At the SevenNet-l3i5 (machine-learned potential) level, Mg3ZnSi4N8 [R-3m] shows an energy of formation of -0.8 eV/atom.

According to SCAN, AlGaS3 [R3c] (remark: doubtful: it includes the strain energy of another functional's geometry) has an energy of formation of -1.0 eV/atom.

According to PET-MAD-S 1.6 (machine-learned potential), ScInAlGaN4 [Imma] has an energy of formation of -0.9 eV/atom.

According to SevenNet-0 (machine-learned potential), In3AlO6 [R3] has an energy of formation of -1.9 eV/atom.

According to LDA, TaSiC2 [P3m1] (remark: doubtful: it includes the strain energy of another functional's geometry) has an energy of formation of 0.1 eV/atom.

According to SevenNet-0 (machine-learned potential), AlGaSb2 [C222] has an energy of formation of 0.1 eV/atom.

According to MACE-MPA-0 (machine-learned potential), Sc2TaNbO8 [I-4] has an energy of formation of -3.2 eV/atom.

According to PBEsol, Cs6ZnSe4 [P6_3mc] (remark: doubtful: it includes the strain energy of another functional's geometry) has an energy of formation of -1.2 eV/atom.

According to PET-MAD-S 1.6 (machine-learned potential), a two-dimensional structure of Sb2Se3 [Pnma] (thickness 1 layer) (remark: doubtful: it includes the strain energy of another functional's geometry) has an energy of formation of -0.2 eV/atom.

According to optB88-vdW, W2Mo2S7Se [Pm] (remark: doubtful: it includes the strain energy of another functional's geometry) has an energy of formation of -1.0 eV/atom.

According to PBEsol, TiSiC2 [P3m1] has an energy of formation of -0.1 eV/atom.

At the r2SCAN level, PtSe [P4_2/m] (remark: doubtful: it includes the strain energy of another functional's geometry) shows an energy of formation of -0.4 eV/atom.

According to PBE, Li3In2 [R-3m] has an energy of formation of -0.3 eV/atom. In the lab, it shows a formation enthalpy of -130.5 kJ/mol (298 K, solution calorimetry in liquid tin).

According to PET-MAD-S 1.6 (machine-learned potential), In3Al2AsSb4 [Cm] has an energy of formation of -0.3 eV/atom.

According to LDA, Ga5P2N2As [Cm] (remark: doubtful: it includes the strain energy of another functional's geometry) has an energy of formation of -0.3 eV/atom.

According to r2SCAN, WCrPN [P3m1] (remark: doubtful: it includes the strain energy of another functional's geometry) has an energy of formation of -0.2 eV/atom.

According to rSCAN, MgZn3O4 [Pm] (remark: doubtful: it includes the strain energy of another functional's geometry) has an energy of formation of -2.0 eV/atom.

At the r2SCAN level, ScIn3O6 [R3] shows an energy of formation of -2.3 eV/atom.

According to LAK, LaTaO4 [P2/c] (remark: doubtful: it includes the strain energy of another functional's geometry) has an energy of formation of -3.6 eV/atom.

According to LDA, zinc-blende SiGe [F-43m] has an energy of formation of 0.0 eV/atom.

At the PET-OMat-S (machine-learned potential) level, CeLaTe6 [Amm2] (remark: doubtful: it includes the strain energy of another functional's geometry) shows an energy of formation of -1.0 eV/atom.

At the PET-MAD-S 1.6 (machine-learned potential) level, GeBi2Te4 [R3m] (remark: doubtful: it includes the strain energy of another functional's geometry) shows an energy of formation of -0.2 eV/atom. Experiment gives GeBi2Te4 (alloy, R-3m) a formation enthalpy of -114 kJ/mol (quantitative DTA).

At the LDA level, CsI3 [Pnma] (remark: doubtful: it includes the strain energy of another functional's geometry) shows an energy of formation of -1.3 eV/atom. As measured, CsI3 (Pnma) has a formation enthalpy of -361.9 kJ/mol (298.15 K, National Bureau of Standards evaluation of measurements).

According to vdW-DF2, LaNiBN [P4/nmm] (remark: doubtful: it includes the strain energy of another functional's geometry) has an energy of formation of -1.0 eV/atom.

At the PBE level, CdSnPBi [R3m] shows an energy of formation of 0.0 eV/atom.

According to PBE+D3, GaAl5PSb3As2 [Pm] (remark: doubtful: it includes the strain energy of another functional's geometry) has an energy of formation of -0.3 eV/atom.

At the PBE level, TiSn3O8 [R-3] shows an energy of formation of -1.8 eV/atom.

According to PBE, TiNbSi4 [Amm2] has an energy of formation of -0.5 eV/atom.

According to LDA, Ni6CuIn5 [Pmm2] (remark: doubtful: it includes the strain energy of another functional's geometry) has an energy of formation of -0.1 eV/atom.

At the MACE-MPA-0 (machine-learned potential) level, a two-dimensional structure of Sc2Ge2Se5 [P-3m1] (thickness 1 layer) (remark: doubtful: it includes the strain energy of another functional's geometry) shows an energy of formation of -1.0 eV/atom.

At the PET-OMat-S (machine-learned potential) level, GeSi5P8 [Pm] shows an energy of formation of 0.0 eV/atom.

According to MACE-MPA-0+D3(BJ) (machine-learned potential), quartz-type GeO2 has an energy of formation of -1.8 eV/atom. Experiment gives it a formation enthalpy of -132.6 kcal/mol (hexagonal).